## α′-Ga2S3 (#9)
PBE+D3 results
lattice constant a: 11.095 Å
lattice constant b: 6.392 Å
lattice constant c: 7.030 Å
cell angle β: 121.01 degrees
measured: a = 11.117, b = 6.404, c = 7.03 Å (powder, X-ray diffraction, on the paper's own axes)

## forsterite (Mg2SiO4) (Pnma)
HSE06 hybrid DFT results
lattice constant a: 10.210 Å
lattice constant b: 5.982 Å
lattice constant c: 4.751 Å
measured: a = 10.213, b = 5.985, c = 4.752 Å (295 K, diffraction, on the paper's own axes)

## YCo3B2 (#191)
DFT (PBE) results
lattice constant a: 5.006 Å
lattice constant c: 3.009 Å
measured: a = 5.031, c = 3.036 Å (polycrystal, powder XRD)

## ilmenite NaBiO3 (R-3)
HSE06 hybrid DFT results
lattice constant a: 5.561 Å
lattice constant c: 16.096 Å
measured: a = 5.567, c = 15.989 Å (neutron powder diffraction)

## m-ZrO2
rVV10 results
lattice constant a: 5.208 Å
lattice constant b: 5.270 Å
lattice constant c: 5.396 Å
cell angle β: 99.33 degrees
measured: a = 5.148, b = 5.203, c = 5.316 Å (on the paper's own axes)

## AuCu3-type YPd3
r2SCAN meta-GGA results
lattice constant a: 4.098 Å
measured: a = 4.069 Å

## BiCu3O2(SeO3)2Cl francisite
HSEsol results
lattice constant a: 6.293 Å
lattice constant b: 9.571 Å
lattice constant c: 7.207 Å
measured: a = 6.354, b = 9.63, c = 7.22 Å (diffraction, on the paper's own axes)

## half-Heusler YPtSb
r2SCAN+D4 results
lattice constant a: 6.565 Å
measured: a = 6.532 Å (powder)

## Lu5In3 (P63/mcm)
rVV10 results
lattice constant a: 8.899 Å
lattice constant c: 6.355 Å

## Cr3C2 (#62)
r2SCAN+D3 results
lattice constant a: 5.513 Å
lattice constant b: 2.786 Å
lattice constant c: 11.445 Å
measured: a = 5.553 Å (on the paper's own axes)

## B1 SrTe
SCAN results
lattice constant a: 6.671 Å
measured: a = 6.66 Å (NaCl type, 298 K)

## Ba2YGaTe5 (#36)
HSE06+D3 results
lattice constant a: 4.406 Å
lattice constant b: 19.721 Å
lattice constant c: 13.829 Å
measured: a = 4.441, b = 20.035, c = 14.053 Å (153 K, diffraction, on the paper's own axes)

## xenotime YbPO4
DFT-LDA results
lattice constant a: 6.744 Å
lattice constant c: 5.931 Å
measured: a = 6.809, c = 5.964 Å (diffraction)

## CsH2PO4 (#11)
HSEsol results
lattice constant a: 4.871 Å
lattice constant b: 6.272 Å
lattice constant c: 7.962 Å
cell angle β: 109.81 degrees
measured: a = 7.899, b = 6.325, c = 4.89 Å (200 K, experimental value quoted from Frazer et al., on the paper's own axes)

## BaV2O6·H2O (#19)
r2SCAN0 results
lattice constant a: 7.354 Å
lattice constant b: 8.946 Å
lattice constant c: 9.795 Å

## zinc-blende ZnS (#216)
optB88-vdW results
lattice constant a: 5.433 Å
measured: a = 5.409 Å (β, 300 K)